First-principles data

## BiLaLi<sub>2</sub>Se<sub>4</sub> in P2/m, antimony replacing selenium (next to 2 Bi, 1 La and 3 Li), 1 out of 16
r²SCAN+D3(BJ) results
ΔE<sub>sub</sub>: 2.44 eV

## BaNaO<sub>7</sub>ScSi<sub>2</sub> in P2<sub>1</sub>/m, nitrogen replacing oxygen (site 1 of 5), 1 out of 14
GGA-PBEsol results
total spin magnetic moment of the cell: 1 μ_B
largest local spin magnetic moment μ<sub>spin</sub>: 0.518 μ_B

## CoSc<sub>2</sub>Si<sub>2</sub> in C2/m, (010)-oriented surface, 3.9 Å thick film
r²SCAN results
average DOS within approximately ±0.2 eV of the Fermi level: 0.881 states/eV per atom

## SrMg2Pt in Cmcm, (001) surface, 12.2 Å film
r²SCAN results
E<sub>surf</sub>: 0.76 J/m²

## TiNi4Cu3 in Fmmm, V substituting for Ti, 1 in 4
r²SCAN results
average DOS within approximately ±0.4 eV of the Fermi level: 0.647 states/eV per atom

## Au<sub>5</sub>Cu<sub>4</sub>Ge in P4/mmm, (110)-oriented surface, 6.6 Å thick film
BEEF-vdW results
remark: doubtful: it includes the strain energy of another functional's geometry
E<sub>surf</sub>: 0.85 J/m²

## Sr4Pt2Cd6Al7Ga in I-42m
HSE results
atomic volume: 23.1 Å3/atom

## Cu2HgGeSTe3 in Cm, (010) surface, 12.7 Å film
GGA-PBEsol results
electron affinity (EA): 4.68 eV

## PS<sub>4</sub>Sc, lead replacing scandium in a sheet, 1 out of 6
HSE results
lattice parameter a: 6.300 Å
unit-cell parameter b: 6.577 Å
thickness between the outermost atoms: 5.087 Å
average bond length at the dopant site (7 nearest neighbors): 2.878 Å
relative change in area per atom: 1.775 %

## Cu<sub>3</sub>Ni in P4/mmm, (110)-oriented surface, 8.8 Å thick film
HISS results
work function: 4.57 eV

## Al<sub>3</sub>GaS<sub>6</sub> in Cm
GGA-PBEsol results
atomic volume: 23.7 Å3/atom

## MgPd2Ga in Fm-3m, (110) surface, 8.7 Å film
DFT-LDA results
average DOS within approximately ±0.2 eV of the Fermi level: 0.427 states/eV per atom

## zinc blende GaSb in F-43m, silver replacing gallium, 1 out of 16
HSE results
calculated widest band gap in the vicinity of the Fermi level: 0.524 eV
calculated occupied-unoccupied gap: 0.000 eV
experiment: undoped GaSb (F-43m): band gap 0.67 eV

## AgBaSbSr in F-43m, neutral strontium-on-antimony antisite defect, 32-atom supercell, referenced to the pure elements
PBEsol+D3(BJ) results
remark: doubtful: it includes the strain energy of another functional's geometry
energy of formation: 3.22 eV

## Hf4TiCN4 in I4/m, neutral C-on-N antisite, 30-atom cell
HSE results
average DOS within approximately ±0.4 eV of the Fermi level: 0.238 states/eV per atom

## B-Nb<sub>2</sub>O<sub>5</sub>, hydrogen replacing oxygen (next to 3 Nb), 1 out of 20
HSE results
lattice parameter a: 12.88 Å
unit-cell parameter b: 4.901 Å
lattice parameter c: 5.536 Å
average bond length at the dopant site (3 nearest neighbors): 2.191 Å
relative change in mean atomic volume: 0.833 %